Calculated properties

HgZn₂Sn₃P₆ (mercury zinc tin phosphide) (space group P4̄m2, #115), +3% biaxial strain in the (001) plane | DFT-PBE | calculated E_gap: 0.00 eV
La₂YLuO₆ (lanthanum yttrium lutetium oxide) (space group P3m1, #156) | PW91 | calculated E_gap: 3.36 eV
B1 strontium sulfide | DFT-HSE06 | calculated E_gap: 3.50 eV [measured: band gap = 4.1 eV]
Ba2AgSb (space group Fm-3m), -0.5% biaxial strain in the (110) plane | HSE06@PBE | calculated E_gap: 0.50 eV
AgNO₂ (silver nitrite) (space group Imm2, #44), +2.4% uniaxial strain along [100] | r2SCAN+D3(BJ) | calculated E_gap: 1.52 eV
ZrVSi₂ (zirconium vanadium silicide) (space group Pmmm, #47), on the lattice of NbVSi2 | DFT-PBEsol | calculated E_gap: 0.00 eV
tetragonal PTO (space group P4mm, #99), +3% uniaxial strain along [001], other dimensions held | RPBE | calculated E_gap: 1.81 eV
ordered Ga₀.₂Al₀.₈Sb (space group Imm2, #44) | HSE06@PBE | calculated E_gap: 1.50 eV [measured: Ga0.2Al0.8Sb (alloy, F-43m): band gap = 1.49 eV (300 K, cast ingot, p-type 8.6e17 to 2.8e18 cm-3, optical)]
ZrTiSi2 (space group Pmc21) | revTPSS | calculated E_gap: 0.00 eV
Nb2Co2CuAg (space group Pmma), +4.5% shear strain between [100] and [010] | DFT-PBEsol | calculated E_gap: 0.00 eV
TiGeSi (space group F222), +1.5% uniaxial strain along [001] | DFT-PBEsol | calculated E_gap: 0.00 eV
ordered W₀.₅Mo₀.₅S₂, sheet, -1.5% biaxial strain in its plane | WC | calculated E_gap: 1.79 eV
TlAlF₄ (thallium tetrafluoroaluminate) (space group P4/mmm, #123), +3% uniaxial strain along [001] | HSE06@PBE | calculated E_gap: 5.40 eV
ordered Hf₀.₅Zr₀.₅S₂ (space group P3̄m1, #164), +4.5% biaxial strain in the (0001) plane | DFT (LDA) | calculated E_gap: 0.76 eV
ordered Hf₀.₂₅Zr₀.₅Ti₀.₂₅Si (space group Pm, #6), -3% biaxial strain in the (001) plane | DFT-r2SCAN | calculated E_gap: 0.00 eV
ordered Sc₀.₄In₀.₄Al₀.₂N (space group I4mm, #107), +0.8% uniaxial strain along [001] | DFT-PBE | calculated E_gap: 0.21 eV
Nb₄Cr₄CN₃ (space group Amm2, #38), +4.5% shear strain between [100] and [010] | DFT-PBEsol | calculated E_gap: 0.00 eV
α-molybdenum(VI) oxide (space group Pnma, #62) | HSE06@PBE | calculated E_gap: 3.43 eV [measured: band gap = 2.8 eV (powder, diffuse reflectance)]
NaCl-type lutetium monosulfide, -3% biaxial strain in the (110) plane | PBE+D3(BJ) | calculated E_gap: 0.00 eV
ordered Ta₀.₅Nb₀.₅C (space group Pmm2, #25), on the lattice of TaNbN2 | LAK | calculated E_gap: 0.00 eV
LaYSc2O6 (space group Fm-3m), on the lattice of LaYAl2O6 | DFT-PBEsol | calculated E_gap: 2.24 eV
MgMn2Se3 (space group Cmcm), +3% biaxial strain in the (001) plane | DFT (LDA) | calculated E_gap: 0.40 eV
γ-triphosphorus pentanitride (space group Imm2, #44), -3.6% uniaxial strain along [001], other dimensions held | HSE06@PBE | calculated E_gap: 4.23 eV [measured: P3N5 (amorphous): optical gap = 5.1 eV (film, approximate value)]
Li₃Co₂NiO₆ (lithium cobalt nickel oxide) (space group C2/m, #12), +1.6% biaxial strain in the (001) plane | DFT (LDA) | calculated E_gap: 0.00 eV
Al4Se3S (space group P3m1), -1.5% biaxial strain in the (0001) plane | DFT-HSE06 | calculated E_gap: 2.05 eV
ordered Hf₀.₅Zr₀.₅Mo₂N₃ (space group R3, #146), -1.6% biaxial strain in the (0001) plane | DFT-PBE | calculated E_gap: 0.00 eV
SrFBr (space group P6₃/mmc, #194) | revPBE | calculated E_gap: 5.04 eV
ordered InP₀.₅As₀.₅ (space group P4̄m2, #115) | DFT-PBEsol | calculated E_gap: 0.18 eV
PdCo₃Ge₂Si₂ (space group Pm, #6) | DFT-PBE | calculated E_gap: 0.00 eV
ordered Sn₀.₇₅Si₀.₂₅O₂ (space group P2/m, #10), on the lattice of Sn3GeO8 | HSE06@PBE | calculated E_gap: 2.35 eV
B1 aluminum nitride, +2% biaxial strain in the (111) plane | HSE06@PBE | calculated E_gap: 5.36 eV [measured: unstrained AlN (wurtzite, P63mc): band gap = 6.2 eV (300 K, direct)]
ordered Ga₀.₈Al₀.₂P (space group Cm, #8), +1% biaxial strain in the (001) plane | DFT-PBEsol | calculated E_gap: 1.42 eV